Simulation summary

DFT-PBEsol gives a (001)-oriented surface of orthorhombic NiGe in Pnma (t_film = 8.6 Å) an E_vac − E_F of 4.56 eV. MACE-MPA-0 (machine-learned potential) gives HfTi3O8 in C222 an atomic volume of 12.4 Å³/atom. DFT-PBEsol gives Ge2AlSi13 in P1 (close pair) (remark: doubtful) a total magnetization of the cell of 0.142 μ_B and a maximum spin magnetic moment on a single atom of 0.013 μ_B. DFT-PBEsol gives a neutral phosphorus vacancy defect (site 1 of 2) in Al3P2As in P3m1 (calculated in a cell of 24 atoms) (remark: doubtful: the moment doesn't fit the electron count, so bands are partly filled on this k-mesh) a total magnetization of the cell of 0.778 μ_B and a maximum spin magnetic moment on a single atom of 0.177 μ_B. r2SCAN+SOC gives a neutral sulfur-on-tungsten antisite defect in NbW2MoS8 in P-6m2 (calculated in a cell of 36 atoms) a density of states within about 0.4 eV of the Fermi energy of 0.277 states/eV per atom. DFT-PBEsol gives a (010)-oriented surface of Sb4AsPS4 in Cm (t_film = 7.9 Å) a surface energy γ of 0.54 J/m². r2SCAN+rVV10 gives neutral interstitial fluorine in Ge2BiSbTe5 in R3m (36-atom supercell, referenced to the pure elements) a defect formation energy of -2.14 eV. SCC-DFTB (tight binding) gives the (001) surface of Ag in Fm-3m (16.2 Å film) a density of states within about 0.2 eV of the Fermi energy of 0.332 states/eV per atom. DFT-PBE gives BaCa3Ti4O12 in Im-3m a ΔE_f of -3.08 eV/atom. DFT-r2SCAN gives Sr3SnTi2O9 in Cmmm (remark: doubtful: it includes the strain energy of another functional's geometry) a ΔE_f of -3.15 eV/atom. DFT-PBEsol gives a (001)-oriented surface of rock-salt ScP (t_film = 10.5 Å) a surface energy γ of 0.89 J/m². DFT-PBEsol gives tin replacing gallium (site 2 of 2) in defect chalcopyrite HgGa2Se4 (1 in every 10 substituted) a total magnetization of the cell of 0.926 μ_B and a maximum spin magnetic moment on a single atom of 0.124 μ_B. HSE06@PBE gives a (110)-oriented surface of CsRbCl2 in P4/mmm (t_film = 13.5 Å) a calculated VBM–CBM gap of 5.84 eV. HSE06@PBE gives a (0001)-oriented surface of alpha-quartz SiO2 (t_film = 9.2 Å) a calculated minimum direct band gap of 5.456 eV. As measured, bulk SiO2 (P42/mnm) has an optical gap of 8.75 eV (single crystal, 290 K, optical absorption threshold). DFT-PBEsol gives a (001)-cut slab of Ta2NbSi6 (approximately 13 Å in thickness, {0001}-oriented with respect to the parent hexagonal axes) an a-axis lattice constant of 4.765 angstrom, a b-axis lattice constant of 8.256 angstrom, a mean nearest-neighbour distance of 2.573 angstrom and a separation of the outermost nuclei along the surface normal of 11.10 angstrom. PET-OMat-S (machine-learned potential) gives Pd2GeSi in Pmn21 an atomic volume of 15.8 Å³/atom. DFT-PBEsol gives the (010) surface of Ga3AlP2As2 in Cm (9.8 Å film) an ionization potential (IP) of 5.22 eV. DFT-PBEsol gives a (010)-oriented surface of NbMn in Cmmm (t_film = 6.7 Å) a density of states within about 0.2 eV of the Fermi energy of 1.118 states/eV per atom, a spin polarization near the Fermi level of 0.30 % and a maximum spin magnetic moment on a single atom of 1.813 μ_B. DFT-r2SCAN gives the (10-10) surface of TiReSi in P-62m (7.9 Å film) a density of states within about 0.2 eV of the Fermi energy of 0.741 states/eV per atom. DFT-r2SCAN predicts that MgZn2O3 in Cmc21 has a ΔE_f of -2.05 eV/atom. DFT-PBEsol predicts that Zr3CN2 in Immm has an a-axis lattice constant of 3.248 angstrom, a b-axis lattice constant of 4.587 angstrom, a cell parameter along the c axis of 9.749 angstrom, a theoretical density of 7.172 g cm⁻³, a mean nearest-neighbour distance of 2.288 angstrom and a minimum interatomic distance of 2.287 angstrom. PET-OMat-S (machine-learned potential) predicts that a (11-20)-oriented surface of Zr2CN in R-3m (t_film = 8.2 Å) has a surface energy γ of 2.73 J/m². HSE06@PBE gives cubic CdS in F-43m a calculated minimum direct band gap of 2.026 eV. Experiment gives it a band gap of 2.42 eV (sphalerite, 298 K). DFT-PBEsol gives As substituting for Pb in Sn2PbSi in P21/m (1 in 8) a density of states within about 0.4 eV of the Fermi energy of 0.170 states/eV per atom.